Simulation summary

Calculations on a (100)-oriented monoclinic InGaO3 surface (6.3-Å-thick slab) with DFT-PBE yield an ionization energy of 6.7 eV.
With DFT-r2SCAN, we obtain for YI3 (R-3) (remark: doubtful: it includes the strain energy of another functional's geometry) a formation energy per atom of -1.8 eV per atom. Experiment gives it a formation enthalpy of -137 kcal/mol (298 K).
Calculations on a (11-20)-oriented BeTiCTe surface (R3m) (5.0-Å-thick slab) with DFT-PBE (remark: doubtful: it includes the strain energy of another functional's geometry) yield a surface energy of -0.3 J/m2.
Calculations on ordered AlP0.5As0.5 (R3m) with PET-OMat-S (machine-learned potential) yield a G_H of 42.65 GPa, a Young's modulus (Voigt–Reuss–Hill average) of 107.3 GPa, an elastic tensor component C11 of 138.2 GPa, an elastic tensor component C12 of 45.31 GPa, an elastic tensor component C13 of 37.16 GPa and an elastic tensor component C33 of 147.5 GPa.
Calculations on a neutral Al vacancy in MnFe2Al (Immm) (under +0.75% of biaxial strain in the (100) plane ({110} on the underlying cubic axes), 32-atom cell) with LAK (remark: doubtful: the moment doesn't fit the electron count, so bands are partly filled on this k-mesh) yield a total magnetization of the cell of 32.73 μB and a maximum local spin moment of 3.527 μB.
With DFT-PBEsol, we obtain for a (100)-oriented Tl2ZnGeSe4 surface (I-42m) (11.9-Å-thick slab) a surface energy of 0.2 J/m2.
Calculations on a (110)-oriented Ti2ZnSn surface (Pmmm) (7.1-Å-thick slab) with DFT-PBE yield a surface energy of 1.3 J/m2.
With DFT-r2SCAN, we obtain for WMoN2 (P3m1) a density of electronic states g(E) within roughly 0.4 eV on either side of the Fermi level of 0.351 states/eV per atom.
With DFT (LDA), we obtain for a (110)-oriented NiSiAs surface (F-43m) (9.9-Å-thick slab) a surface energy of 0.9 J/m2.
With r²SCAN+rVV10, we obtain for a two-dimensional (2D) nanosheet of BiSbTe3 (R3m) (3-layer) (remark: doubtful: it includes the strain energy of another functional's geometry) a cleavage energy E_cl of 0.3 J/m2.
Calculations on WMo2S6 (Cm) with mBJ yield a calculated maximum gap around the Fermi energy of 1.049 eV and a calculated E_LUMO − E_HOMO of 1.049 eV.
With DFT (LDA), we obtain for NaNbSeS (P-6m2) an electron effective mass m* of 0.50 m0.
Calculations on a (110)-oriented half-Heusler HfNiSi surface (4.0-Å-thick slab) with DFT-PBEsol yield an average nearest-neighbor distance of 2.361 Å, a z_max − z_min of the slab's atomic positions of 1.983 Å and a shortest interatomic distance of 2.327 Å.
Calculations on a (0001)-oriented Mg3Au surface (P63/mmc) (8.5-Å-thick slab) with DFT-PBE (remark: doubtful: it includes the strain energy of another functional's geometry) yield a surface energy of 0.8 J/m2.
With DFT-PBE, we obtain for In3Ga3P5As (P1) a cell volume per atom of 24 Å³/atom.
With RPBE, we obtain for a (100) film of InBi (about 10 Å thick) a calculated VBM–CBM gap of 0.0 eV.
Calculations on BaSrZr2O6 (Fm-3m) with SevenNet-0 (machine-learned potential) yield a Hill-averaged Poisson ratio of 0.263, a polycrystalline P-wave velocity of 7.003 km/s, a speed of sound (shear waves, polycrystal) of 3.973 km/s and a Debye temperature Θ_D from the average sound velocity of 532.0 K.
With PBE+D3(BJ), we obtain for a (001)-oriented BaSeS3 surface (P21/m) (6.8-Å-thick slab) an electron affinity χ of 3.5 eV.
With PET-MAD-S 1.6 (machine-learned potential), we obtain for Ag7Au5In2Sn2 (I-42m) a G_H of 13.58 GPa, a Young's modulus (Voigt–Reuss–Hill average) of 38.64 GPa, a highest Γ-point phonon frequency of the simulation cell of 147.6 cm⁻¹ and an enthalpy of mixing ΔH_mix from the P4/mmm end members Ag6InSn and Au6InSn of -34.56 meV atom⁻¹.
Calculations on a neutral Y vacancy in M'-YTaO4 (P2/c) (24-atom cell) with DFT-PBE yield a calculated maximum gap around the Fermi energy of 3.217 eV and a calculated E_LUMO − E_HOMO of 0.111 eV. When undoped YTaO4 (P2/c) is measured, the band gap is 5.1 eV (powder, absorption edge and luminescence excitation).
Calculations on a (11-20)-oriented NiAs-type CrTe surface (P63/mmc) (6.1-Å-thick slab) with DFT-PBEsol yield a magnetic moment per atom of 1.8 μB per atom.
With PET-MAD-S 1.6+D3(BJ) (machine-learned potential), we obtain for a sheet of 3R-WS2 (R3m) (1 layer) a cleavage energy E_cl of 0.5 J/m2.
Calculations on ordered LiTa0.5Nb0.5O3 (R3) with DFT-PBE (remark: doubtful: it includes the strain energy of another functional's geometry) yield an enthalpy of mixing ΔH_mix from the R3c end members LiNbO3 and LiTaO3 of 1.896 meV atom⁻¹.
Calculations on ordered Ge0.5Sn0.5O2 (Cmmm) with DFT (LDA) (remark: doubtful: it includes the strain energy of another functional's geometry) yield a formation energy per atom of -2.0 eV per atom.
Calculations on the (10-10) surface of AgPd2AuSn2 (P-3m1) (4.0 Å film) with DFT-PBEsol yield a surface energy of 1.0 J/m2.
With PET-OMat-S (machine-learned potential), we obtain for TaNb5CN2 (Cm) a bulk modulus B_0 of 238 GPa.
Calculations on ordered CdSe0.5Te0.5 (P3m1) with DFT-PBEsol yield a lattice constant a of 4.447 Å, a c-axis lattice parameter of 7.280 Å, a calculated density of 5.745 g/cm³, an average nearest-neighbor distance of 2.683 Å and a shortest interatomic distance of 2.637 Å.
Calculations on a (110)-oriented bcc W surface (17.9-Å-thick slab) with DFT-PBEsol yield a density of electronic states g(E) within roughly 0.2 eV on either side of the Fermi level of 0.601 states/eV per atom.
Calculations on Al3InGa2As6 (P1) with DFT-PBE yield a cell volume per atom of 25 Å³/atom.
Calculations on the neutral Sb vacancy (next to 1 B and 3 Ga) in GaBSb2 (R3m) (28-site supercell, all Δμ = 0 relative to the elemental phases) with DFT-PBEsol yield a defect formation enthalpy ΔH_f of 1.0 eV.
With DFT-PBE, we obtain for a (110)-oriented Na2CdPb surface (F-43m) (10.6-Å-thick slab) (remark: doubtful) a density of electronic states g(E) within roughly 0.2 eV on either side of the Fermi level of 0.214 states/eV per atom.
With DFT-PBEsol, we obtain for a (001)-oriented B19 MoIr surface (Pmma) (9.7-Å-thick slab) a WF of 5.3 eV.